First-principles data

tetragonal RhSi₂Ta₂ in P4/mbm / PET-OMat-S (machine-learned potential) (remark: doubtful: it relaxed to a cell whose proportions differ from the given one's by over 8%; without LO-TO splitting) / top optical phonon 474 cm-1
orthorhombic Ir₅Pt in Cmmm, -1% biaxial strain in the (001) plane / PET-MAD-S 1.6 (machine-learned potential) (remark: without LO-TO splitting) / top optical phonon 196 cm-1
trigonal Ag₂BaMgO₈V₂ in P3̄, +2.25% uniaxial strain along [1-100] / PET-OMAD-S (machine-learned potential) (remark: without LO-TO splitting) / top optical phonon 857 cm-1
rhombohedral BiCa₂O₆Sc in R3̄ / HSE06 (remark: without LO-TO splitting) / top optical phonon 714 cm-1
hexagonal NiSiY in P6₃/mmc / r²SCAN (remark: without LO-TO splitting) / top optical phonon 368 cm-1
AcCuSeO6 in P312 / SevenNet-l3i5+D3(BJ) (machine-learned potential) (remark: without LO-TO splitting) / top optical phonon 643 cm-1
InN in F-43m, -4.5% biaxial strain in the (110) plane, other dimensions held / r²SCAN (remark: without LO-TO splitting) / top optical phonon 542 cm-1; vs experimental value: InN (F-43m): highest zone-centre phonon 457 cm⁻¹ (film, Raman scattering)
kusachiite (Bi₂CuO₄) / r²SCAN (remark: not the ground state; without LO-TO splitting) / top optical phonon 585 cm-1; vs experimental value: Bi2CuO4 (P4/ncc): highest zone-centre phonon 589 cm⁻¹ (film, 700 nm, 295 K, Raman)
AgRhTe2 in R-3m / PBEsol (remark: without LO-TO splitting) / top optical phonon 231 cm-1
tetragonal ordered AlAs₀.₅Sb₀.₅ in P4̄m2, -1.2% biaxial strain in the (001) plane / HSE06 (remark: without LO-TO splitting) / top optical phonon 374 cm-1
monoclinic NaO₆SbTi₂ in C2/m / MACE-MPA-0 (machine-learned potential) (remark: without LO-TO splitting) / top optical phonon 783 cm-1
C11b Cr2Al in I4/mmm, +1.6% biaxial strain in the (110) plane / HISS (remark: without LO-TO splitting) / top optical phonon 449 cm-1